Computed values

crystal  space group  lab value  method  volume per atom [Å³/atom]
monoclinic InSbS  C2/m  -  r2SCAN+rVV10  29.5
orthorhombic ReCoB  Pnma  volume 9.94 Å³/atom (diffraction)  DFT (r2SCAN)  9.8
triclinic Na<sub>14</sub>Cu<sub>7</sub>Ti<sub>5</sub>Sn<sub>2</sub>O<sub>28</sub>  P-1  -  r2SCAN+U  10.8
trigonal AgAlP<sub>2</sub>Se<sub>6</sub>  P-31c  -  hybrid DFT (HSE06)  26.5
MgRh3Al2  P4/mmm  -  DFT (r2SCAN)  13.7
orthorhombic PbP<sub>2</sub>N<sub>4</sub>  Ama2  -  DFT (r2SCAN)  12.5
orthorhombic Nb<sub>6</sub>AuIn  Pmna  -  DFT (r2SCAN)  18.2
monoclinic KTl<sub>3</sub>Cu<sub>4</sub>O<sub>4</sub>  Cm  -  r2SCAN+U  19.0
orthorhombic Ba<sub>2</sub>SrOs<sub>3</sub>Ir<sub>3</sub>B<sub>6</sub>  F222  -  DFT (r2SCAN)  15.9
manganese aluminum boride MAB phase  -  volume 9.35 Å³/atom (diffraction)  DFT-PBEsol  8.9
monoclinic Pt<sub>2</sub>SnO<sub>6</sub>  Pm  -  DFT (r2SCAN)  12.5
orthorhombic RbAu<sub>3</sub>Ga<sub>4</sub>S<sub>8</sub>  Pbam  -  r2SCANh  24.9
MoBO3  Cmcm  -  r2SCAN+U  10.6
rhombohedral TaSi<sub>2</sub>N<sub>4</sub>  R3m  -  DFT (r2SCAN)  11.1
tetragonal Al<sub>2</sub>SiTe  I-42d  -  HSE06+D3  25.3
HoCu3CrTi3O12  P1  -  r2SCAN+U  10.8
hexagonal HfTiCrC<sub>3</sub>  P-6m2  -  DFT (r2SCAN)  10.3
trigonal CuBeAlO<sub>3</sub>  P3m1  -  DFT (r2SCAN)  8.8
orthorhombic nitronium hexafluoroantimonate ((NO<sub>2</sub>)SbF<sub>6</sub>)  Cmmm  -  r2SCAN+rVV10  12.9
Ag2Ti2VO6(PO4)  Pna21  -  r2SCAN+rVV10  13.1
rhombohedral (SOF<sub>3</sub>)(BF<sub>4</sub>)  R3m  -  r2SCAN+rVV10  12.4
triclinic NH<sub>4</sub>In<sub>8</sub>(PH<sub>4</sub>)I<sub>10</sub>  P1  -  r2SCAN+rVV10  28.1
Pt5AlI2  I4/mmm  -  r2SCAN+D4  20.2
tetragonal Zn<sub>2</sub>GaPN<sub>4</sub>  I-4  -  r2SCANh  10.5